Simulation summary

Crystal & Symmetry & Case & Method & Volume [Å³/atom] & expt. \\
\hline
InBiO$_{2}$ & P6$_{3}$/mmc & - & SevenNet-l3i5 (machine-learned potential) & 19.7 & - \\
Cd$_{2}$Zr$_{2}$P$_{3}$Cl$_{3}$ & C2/m & uniaxially strained by +2% along [001] & PBE+D3(BJ) & 22.5 & - \\
TiTaNb$_{3}$Ru$_{5}$ & Pm & - & SevenNet-l3i5 (machine-learned potential) & 15.9 & - \\
LuPO$_{4}$ & P6$_{2}$22 & - & MACE-MPA-0 (machine-learned potential) & 13.8 & LuPO4 (I41/amd): volume = 11.44 Å³/atom (298 K, diffraction) \\
CsPbI$_{2}$Br & P4/mmm & under 2 GPa & LDA & 40.7 & CsPbI2Br (P21/m) at ambient pressure: volume = 48.16 Å³/atom (295 K, diffraction) \\
ordered HgS0.25Se0.25Te0.5 & #111 & - & LDA & 29.0 & - \\
CoAgAl$_{6}$ & P-6m2 & - & EAM (force field) & 17.8 & - \\
NbPtS$_{2}$Se$_{2}$ & P2/m & - & PBE+D3(BJ) & 20.4 & - \\
Ga$_{2}$Al$_{2}$PN$_{3}$ & Pmm2 & - & MACE-MPA-0 (machine-learned potential) & 13.1 & - \\
ordered Ga$_{0.5}$Al$_{0.5}$Sb & R3m & - & LDA & 28.0 & - \\
PdNi & Pmmn & NSP calculation & GGA-PBE & 13.2 & - \\
h-BN & P6$_{3}$/mmc & uniaxially strained by +1% along [11-20] & rev-vdW-DF2 & 9.1 & unstrained BN (P63/mmc): volume = 9.04 Å³/atom (diffraction) \\
AuIn & P4/mmm & uniaxially strained by +3% along [001] & GGA-PBE & 21.5 & - \\
ZrSi$_{3}$Ge$_{4}$ & Cm & - & r²SCAN & 18.7 & - \\
SnSi$_{3}$C$_{2}$Ge$_{2}$ & Cm & uniaxially strained by -2% along [100] & GGA-PBE & 16.9 & - \\
Hg$_{2}$Zn$_{2}$Se$_{3}$Te & Pm & - & vdW-DF & 30.7 & - \\